Computed values

According to SevenNet-0+D3(BJ) (machine-learned potential), orthorhombic Ti2N2IBr (Pmm2, #25) has a frequency of the lowest Γ-point optical mode (negative values denote imaginary frequencies) of 39.84 cm^-1.
At the PBEsol+SOC level, bcc Mg (remark: doubtful) shows an avg. Fermi velocity vF of 10.97 10⁵ m/s.
According to DFT (PBEsol), pyrochlore Y2Mn2O7 ((110) biaxial strain, ε = -1%) has a volume of 11 A^3/atom. In experiments on unstrained Y2Mn2O7 (Fd-3m), the volume is 11.06 Å³/atom (298 K, diffraction).
According to DFT (PBE), tetragonal ScSr2VO6 (P4/mmm, #123) has a near-Fermi-level density of states (DOS, window half-width ≈ 0.2 eV) of 0.115 states/eV per atom.
At the PET-OMAD-S (machine-learned potential) level, orthorhombic Pb3Sn3STe5 (Pmmm, #47) (uniaxial strain ε = +1.5% along [001]) shows an E_strain of 0.739 meV atom⁻¹ and a σ (uniaxial, tension positive) of 0.500 GPa.
At the DFT-LDA level, BiSbSe2Te (R3m) shows a volume of 28 A^3/atom.
At the DFT (r2SCAN) level, trigonal Zn2SeTe (P3m1, #156) (uniaxially strained by -3.6% along [0001], zero transverse strain) shows a conduction-band effective mass of 0.15 m₀.
According to HSE06@PBE, HfZrSe3S3 (Pm) has a calculated minimum direct band gap of 1.060 eV.
According to DFT (PBEsol), L12 LuAl3 (remark: without LO-TO splitting) has a top zone-centre optical mode of 287 cm^-1.
According to PBE+D3(BJ), monoclinic Nb2O5 (P21/m, #11) (uniaxial strain ε = -1.2% along [100]) has a cell length a of 6.606 angstrom, a lattice parameter b of 3.814 angstrom, a c lattice constant of 7.079 angstrom, a crystal density of 4.949 g/cm³, an average distance from each atom to its closest neighbor of 1.844 angstrom and a smallest first-neighbour distance of oxygen of 1.716 angstrom. In experiments on unstrained Nb2O5 (phase not stated), the density is 4.6 g/cm³ (given as specific gravity).
At the DFT (PBEsol) level, BaO2 (Pnma) shows a formation energy per atom of -1.9 eV per atom. In experiments on BaO2 (I4/mmm), the formation enthalpy is -634.3 kJ/mol (single crystal, 298 K).
At the DFT (PBE) level, Ba3SrNb2O9 (P63/mmc) (-2.25% biaxial strain in the (0001) plane) shows a calculated Eg of 3.5 eV.
According to MACE-MPA-0 (machine-learned potential), rhombohedral Mg6ZnSe7 (R-3m, #166) has a bulk modulus of 63 GPa.
At the DFT (r2SCAN) level, orthorhombic HfZr3O8 (C222, #21) ((100) biaxial strain, ε = +1.5%) (remark: doubtful) shows a directional harmonic mean hole mass ⟨1/mh*⟩⁻¹ of 1.257 m₀.
At the GW (G₀W₀@PBE) level, α-MoTe2 (at 1 GPa) shows a calculated minimum direct band gap of 1.371 eV. In experiments on MoTe2 (P63/mmc), the smallest direct gap is 1.06 eV (roughly, as the A exciton's energy, at an unstated temperature, by spectroscopic ellipsometry, on exfoliated multilayer flakes).
At the DFT (r2SCAN) level, hexagonal YLaCl6 (P-6, #174) ((0001) biaxial strain, ε = +3%) shows a volume of 26 A^3/atom.
At the PET-OMat-S (machine-learned potential) level, trigonal Ga3SbAs2 (P3m1, #156) shows a bulk modulus of 52 GPa.
According to DFT (PBE), Heusler FeNi2Si (Fm-3m) has a magnetization M of 0.8 μ_B/atom.
At the PET-MAD-S 1.6 (machine-learned potential) level, cubic SrZrO3 (Pm-3m, #221) (at 5 GPa) shows a speed of sound (longitudinal, polycrystalline) of 7.607 km/s, a S-wave velocity of the polycrystalline material of 4.302 km/s and an elastic Debye temperature θD of 593.7 K.
According to SevenNet-0 (machine-learned potential), tetragonal GaVO4 (P-421m, #113) has a volume of 11 A^3/atom.
According to B3LYP, anatase-type ZrO2 ((001) biaxial strain, ε = +2%) has a calculated minimum direct band gap of 5.905 eV. Measurements on unstrained ZrO2 (monoclinic, P21/c) find a smallest direct gap of 5.3 eV (electron energy loss spectroscopy).
At the PET-OMAD-S (machine-learned potential) level, orthorhombic TiHf2Si6 (C222, #21) shows a bulk modulus of 135 GPa.
According to DFT-LDA, Sn2Ga2S5 (P-3m1) has a formation energy per atom of -0.5 eV per atom.
According to AM05, body-centered cubic Ag (remark: doubtful) has a near-Fermi-level density of states (DOS, window half-width ≈ 0.2 eV) of 0.278 states/eV per atom.
At the DFT (PBE) level, rhombohedral CsKPtCl3Br3 (R3m, #160) shows a volume of 33 A^3/atom.
According to PET-OMAD-S (machine-learned potential), orthorhombic Ge2SSe (Pmm2, #25) (remark: without LO-TO splitting) has a top zone-centre optical mode of 204 cm^-1.
At the DFT (PBE) level, BaPbTi2O6 (I4mm) (+1% biaxial strain in the (110) plane) shows a frequency of the lowest Γ-point optical mode (negative values denote imaginary frequencies) of 82.69 cm^-1, an average ε∞ of 5.657 and a directionally averaged long-wavelength refractive index of 2.378.
According to SevenNet-0 (machine-learned potential), PbB2GeO6 (R-3) has a formation energy per atom of -2.0 eV per atom.
According to PET-MAD-S 1.6 (machine-learned potential), rhombohedral B2PSb (R3m, #160) (at 8 GPa) has a frequency of the lowest Γ-point optical mode (negative values denote imaginary frequencies) of 145.0 cm^-1.
At the GFN1-xTB (tight binding) level, tetragonal In4P2AsSb (P-4m2, #115) (at 8 GPa) (remark: without LO-TO splitting) shows a top zone-centre optical mode of 400 cm^-1.
At the PBE+D3(BJ) level, γ-HAlO2 (Cmc21, #36) shows a formation energy per atom of -2.4 eV per atom. In the lab, HAlO2 (Cmc21) shows a formation enthalpy of -994.2 kJ/mol (powder, 298 K, high-temperature oxide-melt drop solution calorimetry).
According to SevenNet-0 (machine-learned potential), trigonal MgZn5S6 (P3m1, #156) has a formation energy per atom of -0.9 eV per atom.